Simulation summary

| Formula | Space group | System | expt. | Functional | Remark | Computed band gap [eV] |
|---|---|---|---|---|---|---|
| W4S5Se3 | Pm | - | - | HSE06@PBE | - | 1.40 |
| MgSnN2 | P3m1 | under 4 GPa | MgSnN2 (alloy, Fm-3m) at ambient pressure: band gap 2.3 eV | hybrid DFT (HSE06) | - | 0.86 |
| Zn5S2Se3 | I-4m2 | +1.5% biaxial strain in the (100) plane, other dimensions held | ZnS0.4Se0.6 (alloy, F-43m): band gap 2.83 eV (film, optical transmittance) | DFT (PBE) | - | 1.23 |
| rhombohedral WS2 | - | - | optical gap 2.07 eV (3R) | LDA (VWN) | - | 0.83 |
| FeB-type YPt | Pnma | +2.4% uniaxial strain along [001], other dimensions held | - | DFT (PBE) | - | 0.00 |
| orthorhombic NaO4Cl | Cmcm | - | - | PBE0@PBE | - | 8.48 |
| Sn5S4Se6 | P-3m1 | - | SnS0.8Se1.2 (alloy, P-3m1): band gap 1.53 eV (300 K, piezoreflectance) | DFT-LDA | - | 0.34 |
| SrPbTi2O6 | I4mm | uniaxially strained by +1.5% along [100] | Pb0.5Sr0.5TiO3 (alloy): optical gap 3.55 eV (film) | hybrid DFT (HSE06) | - | 3.31 |
| In2GaP3 | P3m1 | - | - | B3PW91 | - | 1.45 |
| ScAl3O6 | R3 | lattice parameters set to ScGa3O6 values | - | PBE0 | - | 6.91 |
| KInP2S7 | C2 | +3% isotropic strain within the (010) plane | - | HSE06@PBE | - | 3.02 |
| Sr2TiSnO6 | I4/m | biaxially strained by -4.5% in the (100) plane, cell otherwise fixed | - | WC | - | 3.69 |
| Cd2ZnS2Se | P3m1 | uniaxial [11-20] strain of +3.6%, laterally clamped | - | HSE06@PBE | - | 1.76 |
| moissanite-6H (SiC) | - | initially P63mc, polymorph 2 | band gap 2.86 eV (6H, 300 K) | SCAN | - | 2.39 |
| BaCaHfZrO6 | Pmmm | - | - | PBE0 | - | 5.74 |
| Pb2BiVO6 | P4/mmm | - | - | PBEsol+U | not the ground state | 0.00 |
| GaSb | - | under 2 GPa | GaSb (ZnS type, F-43m) at ambient pressure: band gap 0.7 eV (298 K) | DFT-LDA | - | 0.38 |
| MnFePtNi | Pmm2 | -0.5% biaxial strain in the (001) plane | - | DFT (PBEsol) | - | 0.00 |
| ZnCdSSe | Pm | -2% uniaxial strain along [010] | Cd0.5Zn0.5S0.5Se0.5 (wurtzite, P63mc): band gap 2.43 eV (film, 300 K, optical transmission) | GLLB-SC | - | 1.78 |
| HfS2 | - | sheet, +1.5% biaxial strain in its plane | - | HSE06@PBE | - | 2.47 |
| yavapaiite-type BaSnP2O8 | - | uniaxial [001] strain of +2.4%, laterally clamped | unstrained BaSnP2O8 (C2/m): optical gap 3.65 eV (UV absorption edge, UV-Vis absorption) | DFT (PBEsol) | - | 3.84 |
| rocksalt BaS | Fm-3m | under 3 GPa | BaS (Fm-3m) at ambient pressure: band gap 4.0 eV | PBE+SOC | - | 2.09 |
| GeSi3O8 | Immm | under 2 GPa | - | PBEsol+D3 | - | 3.71 |
| Cu | - | - | band gap 0 eV (a metal, no gap) | rSCAN | - | 0.00 |